First-principles data

With DFT (PBEsol), we obtain for BaSrZr2O6 (space group R3m) (remark: without LO-TO splitting) a maximum zone-center phonon frequency (no LO-TO splitting) of 819 cm^-1. Calculations on tetragonal HfSiS (space group #129) with DFT (PBEsol) yield a lattice parameter a of 3.502 angstrom, a unit-cell parameter c of 7.919 angstrom, a ρ of 8.163 g/cm^3 and a mean nearest-neighbor separation of 2.578 angstrom. When it is measured, a = 3.52, c = 8 Å (tetragonal PbFCl type). With DFT-LDA, we obtain for cubic Na<sub>3</sub>AgO (space group #221) (-2.4% biaxial strain in the (001) plane, other dimensions held) (remark: without LO-TO splitting) a maximum zone-center phonon frequency (no LO-TO splitting) of 440 cm^-1. With DFT-LDA, we obtain for hexagonal Pb<sub>2</sub>SiC (space group #187) a formation enthalpy of 1.74 eV per atom. With DFT-LDA, we obtain for orthorhombic AuCoSn<sub>2</sub> (space group #44) an atomic volume of 18.6 Å³/atom. Calculations on hexagonal LaCo<sub>5</sub>Ga (space group #194) with DFT (PBE) yield an atomic volume of 14.3 Å³/atom. Calculations on orthorhombic ordered PbS<sub>0.125</sub>Se<sub>0.875</sub> (space group #38) with rev-vdW-DF2 yield an electron effective mass m* of 0.14 m_e. With MACE-MPA-0 (machine-learned potential), we obtain for PbHg6Se7 (space group R3m) a formation enthalpy of -0.24 eV per atom. Calculations on hexagonal ordered Mo<sub>0.5</sub>W<sub>0.5</sub>Te<sub>2</sub> (space group #187) with rev-vdW-DF2 yield a formation enthalpy of -0.15 eV per atom. With PBE+U, we obtain for Y2NiBiO7 (space group Imma) a highest spin moment of any atom of 1.500 Bohr magnetons. Calculations on CrMoB4 (space group P-6m2) (on the lattice of WMoB4) with DFT (PBE) yield a calculated band gap of 0.00 eV. Calculations on orthorhombic CoAgSi<sub>2</sub> (space group #31) (at 3 GPa) with vdW-DF-C09 yield a density of electronic states g(E) within roughly 0.2 eV on either side of the Fermi level of 0.409 states/eV per atom. With PBE+D3(BJ), we obtain for AlPd₃Zr₂Cl₂ (space group I4̄m2, tetragonal) (at 2 GPa) an atomic volume of 19.2 Å³/atom. With rev-vdW-DF2, we obtain for monoclinic ordered NbSnS<sub>2.5</sub>Se<sub>1.5</sub> (space group #8) an avg. NN distance at the Nb site (6 neighbors) of 2.534 angstrom. With SCAN, we obtain for rhombohedral BaTiO<sub>3</sub> (-1.6% biaxial strain in the (10-10) plane) an electron effective mass m* of 0.88 m_e. Experimentally, unstrained BaTiO3 (phase not stated) has an electron mass of 10 m_e (smallest effective mass, slightly oxygen-deficient). With AM05, we obtain for cubic ordered MgHf<sub>0.5</sub>Ti<sub>0.5</sub>O<sub>3</sub> (space group #225) a calculated band gap of 1.27 eV. With CHGNet 0.3.0 (machine-learned potential), we obtain for Ti3VO8 (space group Immm) (+0.5% uniaxial strain along [010]) an atomic volume of 10.6 Å³/atom. With PW91, we obtain for tetragonal ordered BaZr<sub>0.5</sub>Ti<sub>0.5</sub>O<sub>3</sub> (space group #123) (at 8 GPa) (remark: doubtful) an electron effective mass m* of 0.68 m_e. Calculations on hexagonal TiReTe<sub>4</sub> (space group #187) with rev-vdW-DF2 yield a formation enthalpy of -0.21 eV per atom. Calculations on a sheet of ordered FeS<sub>0.5</sub>Se<sub>0.5</sub> (+1.5% uniaxial strain along a shortest lattice vector) with DFT (PBE) (remark: doubtful: the k-mesh, or the interpolation on it, may be too coarse) yield a work function Φ of 4.54 eV. Calculations on WTi3Si3Ge (space group Pm) (-1.2% biaxial strain in the (001) plane) with DFT (PBE) yield an atomic volume of 15.0 Å³/atom. With DFT (PBE), we obtain for ZrTiSiGe (space group Pmmm) (remark: doubtful: it includes the strain energy of another functional's geometry) a formation enthalpy of -0.52 eV per atom. With HSE06@PBE, we obtain for trigonal MgCdSnO<sub>3</sub> (space group #156) a calculated smallest valence-to-conduction band gap at the same k-point of 1.185 eV. With MACE-MPA-0+D3(BJ) (machine-learned potential), we obtain for cubic ordered Cd<sub>0.5</sub>Zn<sub>0.5</sub>Al<sub>2</sub>O<sub>4</sub> (space group #216) an isotropic shear modulus μ (Hill approximation) of 77.18 GPa, a modulus of elasticity (Hill average) of 203.7 GPa, an elastic stiffness constant C<sub>11</sub> of 245.6 GPa, an elastic stiffness constant C<sub>12</sub> of 159.1 GPa, an elastic stiffness constant C<sub>44</sub> of 113.7 GPa and a Poisson's ratio (Voigt–Reuss–Hill average) of 0.319.